{"compound": "orthorhombic LaY4P5(100)", "space_group": "Immm, #71", "system": "8.0 Å slab", "method": "r2SCAN+SOC", "CBM depth below vacuum [eV]": 3.59}
{"compound": "tetragonal SnS(100)", "space_group": "I4/m, #87", "system": "16.6 Å slab", "method": "WC", "CBM depth below vacuum [eV]": 3.91, "experimental value": "SnS (orthorhombic (GeS-type, Pnma)): electron affinity 3.78 eV ((100) face, photoemission plus optical absorption)"}
{"compound": "BaMgAsF", "space_group": "P4/nmm", "system": "(100) surface, 13.1 Å film", "method": "DFT (PBEsol)", "CBM depth below vacuum [eV]": 2.37}
{"compound": "KTaO3", "space_group": "R-3", "system": "(11-20) surface, 8.1 Å film", "method": "rev-vdW-DF2", "CBM depth below vacuum [eV]": 2.34}
{"compound": "monoclinic SrSeO3(100)", "space_group": "P21/m, #11", "system": "4.2 Å slab", "method": "DFT-LDA", "CBM depth below vacuum [eV]": 1.88}
{"compound": "cubic Rb2ReCl6(111)", "space_group": "Fm-3m, #225", "system": "5.7 Å slab", "method": "r2SCAN meta-GGA", "remark": "not the ground state", "CBM depth below vacuum [eV]": 3.83}
{"compound": "KCNS", "system": "(010) film, thickness ≈ 13 Å, Te substituted for the outermost S", "method": "rVV10", "CBM depth below vacuum [eV]": 2.13}
{"compound": "orthorhombic MgHgZnS3(010)", "space_group": "Imm2, #44", "system": "6.0 Å slab", "method": "r2SCAN meta-GGA", "CBM depth below vacuum [eV]": 3.85}
{"compound": "orthorhombic Mg2HgS3(010)", "space_group": "Fdd2, #43", "system": "12.1 Å slab", "method": "DFT (PBEsol)", "CBM depth below vacuum [eV]": 4.26}
{"compound": "MgNb2S4", "space_group": "Pnnm", "system": "(001) surface, 8.4 Å film", "method": "HISS", "CBM depth below vacuum [eV]": 3.99}
{"compound": "PdTl2Br2Cl4", "space_group": "I4/mmm", "system": "(100) surface, 6.9 Å film", "method": "HSE06 hybrid DFT", "CBM depth below vacuum [eV]": 5.78}
{"compound": "PbZnTe2", "space_group": "R3m", "system": "sheet, 3 layers", "method": "rVV10", "remark": "doubtful", "CBM depth below vacuum [eV]": 4.67}
{"compound": "trigonal Pb2CdSeTe2(11-20)", "space_group": "P3m1, #156", "system": "10.9 Å slab", "method": "r2SCAN+rVV10+SOC", "CBM depth below vacuum [eV]": 4.28}
{"compound": "monoclinic In2Po5", "space_group": "C2/m, #12", "system": "sheet, 1-layer slab", "method": "HSE06+D3", "CBM depth below vacuum [eV]": 3.49}
{"compound": "Sc2AlNbO7", "space_group": "Cm", "system": "(010) surface, 8.9 Å film", "method": "HSE06 hybrid DFT", "CBM depth below vacuum [eV]": 1.98}
{"compound": "orthorhombic Li5NBr2(010)", "space_group": "Immm, #71", "system": "14.9 Å slab", "method": "MS1", "CBM depth below vacuum [eV]": 1.55}
{"compound": "KCuTe", "system": "(11-20) film, about 11 Å thick (on the ordered crystal's own axes), with Cs for the outermost K", "method": "DFT-LDA", "CBM depth below vacuum [eV]": 2.03}
{"compound": "Hg3Zn2Te5", "space_group": "R3m", "system": "(11-20) surface, 4.5 Å film", "method": "HISS", "CBM depth below vacuum [eV]": 3.25}
{"compound": "orthorhombic BaPdCl4(010)", "space_group": "Pbcn, #60", "system": "12.4 Å slab", "method": "HSE06 hybrid DFT", "CBM depth below vacuum [eV]": 3.74}
{"compound": "monoclinic Tl5BiSe4(100)", "space_group": "C2/m, #12", "system": "8.4 Å slab", "method": "r2SCAN meta-GGA", "CBM depth below vacuum [eV]": 3.61}
{"compound": "orthorhombic Ca2MgO3(001)", "space_group": "Immm, #71", "system": "9.8 Å slab", "method": "r2SCAN+D4", "CBM depth below vacuum [eV]": 0.99}
{"compound": "rhombohedral BeCd2ZnS4(11-20)", "space_group": "R3m, #160", "system": "5.8 Å slab", "method": "HSE06 hybrid DFT", "CBM depth below vacuum [eV]": 3.46}
{"compound": "monoclinic BaV2O6(010)", "space_group": "C2/m, #12", "system": "5.6 Å slab", "method": "HISS", "CBM depth below vacuum [eV]": 3.45}
{"compound": "Cs2Po5", "space_group": "C2/m", "system": "(001) surface, 10.6 Å film", "method": "r2SCAN meta-GGA", "CBM depth below vacuum [eV]": 2.88}